Calculated properties

As measured, unstrained CuInO2 (R-3m) has a = 3.292, c = 17.388 Å (diffraction). DFT (PBEsol) predicts that delafossite CuInO2 (space group R-3m) (+1% biaxial strain in the (10-10) plane) has a lattice constant a of 3.293 Å, a c-axis lattice parameter of 17.48 Å, a density ρ of 6.319 g/cm^3, a mean nearest-neighbour distance of 1.923 Å, a shortest O–neighbor distance in the first coordination shell of 1.837 Å and a maximum first-shell bond length around oxygen of 1.837 Å.
MACE-MPA-0 (machine-learned potential) predicts that Ga2Al2SbPAs2 (space group Aem2, No. 39) ((010) in-plane biaxial strain of -3%) has a V/N of 23.2 A^3/atom.
DFT (PBE) predicts that a sheet of Re3S4Se2 (on the lattice of W3S4Se2) (remark: doubtful) has an electron work function of 4.13 eV.
DFT (PBEsol) predicts that Cs4RhCuC4 (space group P-3m1, No. 164) ((11-20) in-plane biaxial strain of +3%) (remark: doubtful) has a conduction-band effective mass of 0.57 m_0.
DFT (PBEsol) gives Ni7Ru (space group Im-3m, No. 229) (fixed Fe7Ru cell) an electronic DOS in a window of about ±0.2 eV centered on the Fermi energy of 1.765 states/eV per atom, a spin polarisation near the Fermi level of -38.76 % and a largest local magnetic moment (spin contribution) of 1.005 Bohr magnetons.
r2SCAN meta-GGA predicts that tetragonal CaTiO3 (space group I4/mcm, No. 140) ((001) in-plane biaxial strain of -1.2%) has an energy difference ΔE with respect to the unstrained lattice of 3.736 meV/atom and a ⟨σ∥⟩ (tension positive) of -4.157 GPa.
Experimentally, Ni2Si (P63/mmc) has a volume of 10.51 Å³/atom (diffraction). SevenNet-l3i5 (machine-learned potential) predicts that Ni2Si (space group Fm-3m, No. 225) has a V/N of 12.5 A^3/atom.
r2SCAN meta-GGA gives Pt4SiGe3 (space group Pm) (+1% biaxial strain in the (100) plane) a lattice constant a of 5.694 Å, a length of lattice vector b of 3.708 Å, a c-axis lattice parameter of 6.162 Å, a density ρ of 13.10 g/cm^3, a mean nearest-neighbour distance of 2.462 Å and a shortest Pt–neighbor distance in the first coordination shell of 2.391 Å.
PET-OMAD-S (machine-learned potential) gives Si3Ge2Sn (space group Imm2, No. 44) a ΔHf of 0.07 eV per atom.
HSE06 hybrid DFT gives Cr2TiS4 (space group C2/m) a largest local magnetic moment (spin contribution) of 2.771 Bohr magnetons.
DFT-LDA gives Zr3VO8 (space group Pm-3m) (at 4 GPa) a total magnetic moment per atom of 0.08 μ_B/atom.
DFT (PBE) predicts that NaMnH3 (space group Pm-3m) (+1.5% biaxial strain in the (111) plane, other dimensions held) (remark: not the ground state) has a total magnetic moment per atom of 0.00 μ_B/atom.
DFT-LDA gives Al3NPAs (space group P3m1) (+1% biaxial strain in the (0001) plane) a V/N of 17.4 A^3/atom.
DFT-LDA predicts that ScAlO3 (space group R-3, No. 148) has a calculated minimum direct band gap of 4.591 eV.
PET-OMat-S (machine-learned potential) predicts that Li2AlGa2As (space group P3m1, No. 156) has a V/N of 18.3 A^3/atom.
DFT (PBE) gives a two-dimensional crystal of CuF2 a CBM depth below vacuum of 6.87 eV.
rev-vdW-DF2 predicts that CuBiH4 (space group Cmmm, No. 65) has a V/N of 11.3 A^3/atom.
DFT (PBEsol) gives ordered InP0.875As0.125 (space group Fmm2, No. 42) a lattice constant a of 8.350 Å, a length of lattice vector b of 16.70 Å, a c-axis lattice parameter of 11.81 Å, a density ρ of 4.884 g/cm^3 and a mean nearest-neighbour distance of 2.549 Å.
DFT (PBE) predicts that LaFe3Si2 (space group P6/mmm, No. 191) (remark: not the ground state) has a spin polarisation near the Fermi level of -62.48 % and a largest local magnetic moment (spin contribution) of 1.333 Bohr magnetons.
r2SCAN meta-GGA gives Ba2ZrTiO6 (space group P4/mmm) (remark: doubtful) a directionally averaged hole effective mass (harmonic mean) of 1.353 m_0.
PBE+D3(BJ) predicts that InGa5Al2Se8 (space group P3m1) has a ΔHf of -0.56 eV per atom.
Experiment gives unstrained Li3N (P6/mmm) a band gap of 2.2 eV (300 K). GW (G₀W₀@PBE) gives alpha-Li3N ((0001) in-plane biaxial strain of +1%) a calculated electronic band gap of 1.72 eV.
PET-OMAD-S (machine-learned potential) gives Be3Zn3S4Se2 (space group Cm, No. 8) a V/N of 17.6 A^3/atom.
DFT (PBE) predicts that IrCuAl3 (space group P3m1, No. 156) has a lattice constant a of 4.220 Å, a c-axis lattice parameter of 5.078 Å, a density ρ of 7.141 g/cm^3, a mean nearest-neighbour distance of 2.496 Å, a shortest Cu–neighbor distance in the first coordination shell of 2.494 Å and a maximum first-shell bond length around copper of 2.869 Å.